## δ′-niobium nitride (#194), neutral native N interstitial, 36-atom supercell
DFT-PBEsol results
density of states within about 0.4 eV of the Fermi level: 0.211 states/eV per atom

## In2AlAs3 (I-4m2), (100) surface, 6.3 Å film
DFT-r2SCAN results
mean distance to the nearest neighbour: 2.549 Å
distance between the film's outermost nuclei: 4.821 Å
shortest distance between two atoms: 2.446 Å

## Zr4C3N (#221)
PET-OMAD-S (machine-learned potential) results
bulk modulus: 221 GPa

## 2H-tin disulfide (#164), sheet, 4 monolayers
PBE+D3(BJ) results
electron affinity: 5.20 eV
lab value: SnS2 (P-3m1): electron affinity = 4.24 eV

## TaCo2Al (#123), (110) surface plane, t_film = 7.9 Å
DFT-PBEsol results
mean distance to the nearest neighbour: 2.487 Å
distance between the film's outermost nuclei: 6.181 Å
shortest distance between two atoms: 2.438 Å

## Hf2TiSiO8 (#119)
DFT-PBEsol results
highest zone-centre vibration of the computed cell: 962.3 cm⁻¹
energy of mixing from HfSiO4 and HfTiO4 in the I41/amd structure: 9.638 meV/atom

## cubic aluminum phosphide, (110) surface plane, t_film = 9.7 Å
PBE0@PBE results
computed band gap: 2.30 eV
lab value: bulk AlP (F-43m): band gap = 2.45 eV (300 K, indirect)

## TiIrSi2 (#31), (100) surface plane, t_film = 7.9 Å
DFT-PBE results
density of states within about 0.2 eV of the Fermi level: 0.589 states/eV per atom

## niobium monoxide (#221), neutral O-site vacancy, 24-atom cell, O-rich growth conditions
SevenNet-0 (machine-learned potential) results
defect formation energy: 6.01 eV

## ordered GaP0.75As0.25 (#160), S dopant on a P site (site 1 of 3), sublattice concentration 1/12
DFT-PBEsol results
lattice constant a: 3.904 Å
lattice constant c: 37.99 Å
mean distance from the doped site to its 4 nearest neighbours: 2.457 Å
change in volume per atom: 0.859 %

## Zn3S2Se (#156), (11-20) surface plane, t_film = 7.7 Å
HSEsol results
ionization energy: 6.65 eV

## LaIr3Ge2 (P6/mmm)
DFT-PBEsol results
density of states within about 0.4 eV of the Fermi level: 0.337 states/eV per atom

## indium monosulfide (#194), sheet, 2 monolayers
PBE+D3(BJ) results
cleavage energy: 0.30 J/m2

## gamma-magnesium orthosilicate, neutral Mg-site vacancy, 28-atom supercell
DFT-r2SCAN results
net spin moment of the cell: 2 μB
largest spin moment on one atom: 0.270 μB

## Si7C (#115), O dopant on a C site, sublattice concentration 1/4
RPBE results
density of states within about 0.4 eV of the Fermi level: 0.046 states/eV per atom

## ordered AlAs0.75Sb0.25 (#8), (010) surface plane, t_film = 8.2 Å
HSE06@PBE results
computed smallest direct gap: 1.985 eV

## Cs2AgBiIBr5 (#107)
HSE06@PBE results
computed band gap: 1.83 eV

## CaAlSi, (11-20) film, film thickness ~10 Å, plane indexed on the ordered lattice
DFT-PBE results
work function: 4.09 eV

## iron (#229), (111) surface plane, t_film = 12.7 Å
DFT-PBE results
density of states within about 0.2 eV of the Fermi level: 1.126 states/eV per atom
spin polarisation near the Fermi level: 30.43 %
largest spin moment on one atom: 2.532 μB

## monoclinic KO3Cl
DFT-PBEsol results
volume: 17.2 Å³/atom
lab value: volume = 17.05 Å³/atom (diffraction)

## rock-salt YN (Fm-3m)
WC results
remark: doubtful: the gap is so narrow that the bands may be crossed or inverted
computed smallest direct gap: 0.522 eV
lab value: smallest direct gap = 1.45 eV (powder, optical absorption edge)

## gamma-gallium selenide (#160), sheet, 4 monolayers
rev-vdW-DF2 results
mean distance to the nearest neighbour: 2.469 Å
height between the outermost atoms: 28.97 Å
mean spacing of the layers: 8.052 Å

## SnSi2Ge3 (#119), (100) surface plane, 8.1-Å-thick slab passivated with hydrogen
PET-OMat-S (machine-learned potential) results
surface energy relative to the bulk and H2 molecules: 0.178 J/m²

## wurtzite CuCl (P63mc)
DFT-PBE results
computed smallest direct gap: 0.671 eV
lab value: CuCl (F-43m): band gap = 3.4 eV (0 K)

## Cd3SeTe2 (P3m1), P substituting for Se (site 2 of 2), 1 in 6
DFT-PBEsol results
substitution energy: 1.82 eV

## ordered Ga0.5In0.5As0.5Sb0.5 (#156), (11-20) surface plane, t_film = 6.6 Å
DFT-HSE06 results
ionization energy: 5.43 eV

## WSeTe, neutral antisite Se on the Te sublattice in a sheet, 36-atom supercell
DFT-PBEsol results
height between the outermost atoms: 3.779 Å
mean outward shift of the defect site's first shell of neighbours: -0.011 Å
largest shift of a host atom: 0.067 Å

## Cs4CdAsP (R3m)
DFT-r2SCAN results
computed smallest direct gap: 1.212 eV

## LaYO3 (P3m1), (11-20) surface, 7.6 Å film
DFT-PBE results
ionization energy: 4.17 eV

## titanium monosilicide (#65), (010) surface plane, t_film = 12.3 Å
DFT-PBEsol results
surface energy: 1.40 J/m2

## ordered RbMg0.5Zn0.5H3 (#225)
HSEsol results
computed band gap: 1.17 eV

## Mg2VBr6 (P-31m), Zn substituting for Mg, 1 in 6
DFT-r2SCAN results
remark: doubtful: it includes the strain energy of another functional's geometry
substitution energy: 2.28 eV